First-principles data

BEEF-vdW predicts that LaCuZnGe2 [I-4m2] has a volume per atom of 20 Å³/atom.

SCAN+rVV10 predicts that Li2SnGeO4 [Cm] (remark: doubtful) has an effective mass of electrons of 0.65 m₀.

hybrid DFT (HSE06) predicts that MgCdAgInS4 [Cm] has a computed direct gap Eg,dir of 1.558 eV and a median optical excitation energy of 7.015 eV.

hybrid DFT (HSE06) gives La2BiTe [Pmmm] a computed E_gap of 0.0 eV.

DFT (r2SCAN) predicts that HfZr2N [Cmc21] (-4.5% biaxial strain in the (010) plane) has a volume per atom of 17 Å³/atom.

DFT (PBEsol) predicts that RbVBr6 [F-43m] (+4.5% uniaxial strain along [001]) has a volume per atom of 33 Å³/atom.

HSE06+D3(BJ) gives C6H10S6 [C2] (at 6 GPa) a computed direct gap Eg,dir of 2.658 eV.

SCAN+rVV10 predicts that Sr2YO3 [P-3m1] (P-3m1 order with 33% unlike pairs) has a density of states N(E) averaged over approximately EF ± 0.4 eV of 0.226 states/eV per atom.

HSE03 gives Co2CrGaO6 [R3] (-0.8% biaxial strain in the (0001) plane) a computed E_gap of 2.5 eV.

MACE-MPA-0 (machine-learned potential) predicts that Nb6FeBi2 [P-62m] has a single-crystal elastic constant C44 of 66.35 GPa, an isotropic Poisson ratio (VRH) of 0.362, a vL (polycrystal) of 4.803 km s⁻¹, an isotropic aggregate VS of 2.235 km s⁻¹ and a θD from elastic constants of 281.5 K.

DFT (PBEsol) gives ZrTi3Si3Ge [Pm] (+5.4% shear strain between [100] and [010]) a density of states N(E) averaged over approximately EF ± 0.2 eV of 0.388 states/eV per atom, an energy difference ΔE with respect to the unstrained lattice of 11.79 meV/atom and a shear stress of 4.445 GPa.

MACE-MPA-0 (machine-learned potential) gives In2NbBr6 [C2/m] (remark: without LO-TO splitting) a highest Γ-point phonon frequency of 196 cm-1.

hybrid DFT (HSE06) gives Cs2Ag3I2Br3 [C2/m] (remark: doubtful) a mh* (harmonic average over directions) of 4.230 m₀.

DFT (r2SCAN) gives Nb5Al3C [P63/mcm] a computed E_gap of 0.0 eV.

mBEEF predicts that C6H22F4N2Sn [P-1] has a computed direct gap Eg,dir of 5.692 eV.

MS1 gives Ti5Mo4Ni [P4/mmm] a density of states N(E) averaged over approximately EF ± 0.2 eV of 1.303 states/eV per atom.

DFT (PBEsol) predicts that Y2SeO6 [I-42m] (-3% biaxial strain in the (110) plane) has an effective mass of electrons of 0.74 m₀.

DFT (LDA) gives cubic lanthanum aluminum oxide [Pm-3m] (+2% biaxial strain in the (001) plane, other dimensions held) an energy difference ΔE with respect to the unstrained lattice of 12.30 meV/atom and a mean in-plane normal stress in the tension-positive convention of 9.516 GPa.

PET-OMat-S (machine-learned potential) gives MnPtAu2 [P4/mmm] (remark: not the ground state) a bulk modulus of 150 GPa.

DFT (PBEsol) predicts that La2GaO2 [I4/mmm] has a volume per atom of 22 Å³/atom.

PET-OMAD-S (machine-learned potential) gives GeSc2S4 [I-4m2] a volume per atom of 20 Å³/atom.

In the lab, unstrained Al4CO4 (orthorhombic) shows a refractive index of 2.01 (at 589 nm, greatest principal value). GW (G₀W₀@r2SCAN) gives Al4CO4 [Cmc21] (+2.25% shear strain between [010] and [100]) a strong-absorption onset (α = 10 μm⁻¹) of 6.886 eV, a R(589 nm) of 6.778 %, an index of refraction at 589 nm of 1.704, an imaginary part of the refractive index at 589 nm of 0.000, an index of refraction at 193 nm of 2.059 and an imaginary part of the refractive index at 193 nm of 0.088.

In the lab, Na3AlF6 (P21/c) at ambient pressure shows a volume of 11.79 Å³/atom (295 K, diffraction). hybrid DFT (HSE06) predicts that Na3AlF6 [I4/mmm] (at 15 GPa) has a volume per atom of 12 Å³/atom.

AM05 gives Ba5AuZn4 [P4/mmm] (+1.5% uniaxial strain along [100]) a density of states N(E) averaged over approximately EF ± 0.2 eV of 0.808 states/eV per atom.